the chalcopyrite MgSnAs2(110) surface (6.5-Å-thick slab) was studied in DFT (LDA), where its IP equals 5.2 eV. A neutral Se antisite on the S site (site 1 of 3) in monoclinic HfZrS3Se (Pm, monoclinic) (24-atom host supercell) was studied in PBE+D3(BJ), where its mean radial displacement of the defect's first coordination shell (positive outward) equals 0.034 Å and its greatest distance moved by any host atom equals 0.042 Å. monoclinic Ga6TeSe3S2 (Cm, monoclinic) was studied in PET-MAD-S 1.6+D3(BJ) (machine-learned potential), where its lowest Γ-point phonon frequency excluding acoustic modes (imaginary reported as negative) equals 56.91 1/cm. Measurements on NaTaO3 (Pnma) find a volume of 12.54 Å³/atom (diffraction). NaTaO3 (R-3) was studied in BLYP, where its atomic volume equals 14 Å3/atom. Within DFT-r2SCAN, Ge substituting for As in SrPd2As2 (I4/mmm) (1 in 10) is found to have a unit-cell edge length a of 4.403 Å, a cell parameter along the c axis of 10.28 Å, an avg. dopant–NN distance (5 neighbors) of 2.505 Å and a relative variation of the volume per atom of 0.036 %. Within MACE-MPA-0+D3(BJ) (machine-learned potential), monoclinic Sb4AsTe4Br (Cm, monoclinic) is found to have an atomic volume of 31 Å3/atom. Within r2SCAN+D3(BJ), a nanosheet of trigonal ordered GaTe0.5Se0.5 (P-3m1, trigonal) (1 ML) is found to have a CBM effective mass of 0.17 m_0. Within DFT (LDA), a neutral Sn antisite on the Ge site in cubic ordered Sn0.125Si0.375Ge0.5 (P-43m, cubic) (32-atom host supercell) is found to have a mean radial displacement of the defect's first coordination shell (positive outward) of 0.127 Å and a greatest distance moved by any host atom of 0.131 Å. the B2 CoFe(110) surface (10.0-Å-thick slab) was studied in DFT-PBEsol, where its net magnetic moment μ equals 2.2 μB/atom. Within PET-MAD-S 1.6 (machine-learned potential), a neutral Nb vacancy in ZrNbC2 (R-3m) (28-atom cell, from the pure elements) is found to have a formation enthalpy of 6.6 eV. Within DFT-PBEsol, the rhombohedral InGaAsBi(11-20) surface (R3m, rhombohedral) (8.8-Å-thick slab) is found to have a surface energy per unit area of 0.4 J m-2. In the lab, Ir (Fm-3m) shows a vacancy formation energy of 1.97 eV. Within GFN1-xTB (tight binding), a neutral single vacancy in fcc iridium (vs. pure elements, 27 atoms/cell) is found to have a formation enthalpy of -0.5 eV. Within DFT-PBE, the orthorhombic TiAl2(001) surface (Cmcm, orthorhombic) (5.6-Å-thick slab) is found to have a theoretical band-gap energy of 0.0 eV. the monoclinic YGaO3(001) surface (C2/m, monoclinic) (18.1-Å-thick slab) was studied in DFT-PBEsol, where its theoretical E_g^dir equals 1.670 eV. Within DFT-PBE, tetragonal WMoC (I-4m2, tetragonal) is found to have a mean density of states in a window of roughly ±0.4 eV centred on E_F of 0.432 states/eV per atom. Experimentally, Bi2Te3 (R-3m) has an electron affinity of 5.2 eV. Within DFT (LDA), a sheet of Bi2Te3 (R-3m) (2 layers) is found to have a CBM depth below vacuum of 4.7 eV. A sheet of ZrSnS4 (P2/m) (2 layers) was studied in HSE03, where its theoretical band-gap energy equals 0.8 eV. Within DFT-PBE, the trigonal CoCu(10-10) surface (P-3m1, trigonal) (8.6-Å-thick slab) is found to have a mean density of states in a window of roughly ±0.2 eV centred on E_F of 0.684 states/eV per atom, a spin polarization near the Fermi level of -51.38 % and a highest spin moment of any atom of 1.710 μB. The (110) surface of zinc-blende AlP (F-43m) (3.9 Å film) was studied in DFT-PBEsol, where its CBM depth below vacuum equals 3.9 eV. Within DFT-PBE, rhombohedral Mg2BeCd2Te5 (R3m, rhombohedral) is found to have a C13 of 25.26 GPa, a C33 of 71.48 GPa, a C44 of 12.28 GPa, a Poisson's ratio (Hill) of 0.334, a longitudinal sound speed in the polycrystalline material of 3.457 km s⁻¹ and a transverse elastic wave velocity in the polycrystal of 1.728 km s⁻¹. Within PET-OMAD-S (machine-learned potential), the Cu3Au-type TiPt3(111) surface (9.0-Å-thick slab) is found to have a surface energy per unit area of 1.8 J m-2. Within LAK, rhombohedral AlGaIn2O6 (R3, rhombohedral) is found to have a CBM effective mass of 0.27 m_0. monoclinic Ti5NbN6 (C2/m, monoclinic) was studied in DFT-PBEsol, where its shortest interatomic distance equals 2.074 Å. Within DFT-PBEsol, the tetragonal MnAu4(110) surface (I4/m, tetragonal) (4.6-Å-thick slab) is found to have a surface energy per unit area of 1.3 J m-2. Within SevenNet-l3i5 (machine-learned potential), a neutral Sc vacancy in trigonal Cu2InScO4 (P-3m1, trigonal) (vs. pure elements, 32 atoms/cell) is found to have a formation enthalpy of 10.4 eV. As measured, bulk In0.5Ga0.5P (CuPt-ordered, R3m) has a band gap of 1.85 eV (298 K, ordered alloy, smallest gap observed). Within rSCAN, the CuPt-ordered In0.5Ga0.5P(11-20) surface (10.0-Å-thick slab) is found to have a theoretical E_g^dir of 1.594 eV. Within MS2, the orthorhombic Ge2N2O(010) surface (Cmc2_1, orthorhombic) (11.7-Å-thick slab) (remark: doubtful: it includes the strain energy of another functional's geometry) is found to have a surface energy per unit area of 1.6 J m-2. Within DFT-r2SCAN, YLuSiGeO7 (P1) (remark: doubtful) is found to have a reciprocal of the direction-averaged inverse hole effective mass of 2.689 m_0. As measured, SnS2 (P-3m1) has an electron affinity of 4.16 eV (single crystal, 300 K, slight surface contamination, possible band bending, XPS and IPES). Within PBE+D3(BJ), a sheet of 2H-SnS2 (P-3m1) (1 layer) is found to have a CBM depth below vacuum of 5.2 eV. monoclinic Ga4YInAl4N10 (Pm, monoclinic) was studied in DFT-PBEsol, where its crystallographic density D_x equals 6.230 g/cc, its average distance from each atom to its closest neighbor equals 2.091 Å, its unit-cell edge length a equals 5.200 Å, its b-axis length equals 3.023 Å, its cell parameter along the c axis equals 12.50 Å and its lattice angle β of the conventional cell equals 97.74 °. A neutral Sc vacancy in rhombohedral ScGa2AlO6 (R3, rhombohedral) (40-atom host supercell) was studied in DFT-PBE, where its total spin moment m_s of the cell equals 3 μB and its highest spin moment of any atom equals 0.430 μB. Ge substituting for P in BaCuP (P63/mmc) (1 in 8) was studied in DFT-PBEsol, where its mean density of states in a window of roughly ±0.4 eV centred on E_F equals 0.295 states/eV per atom.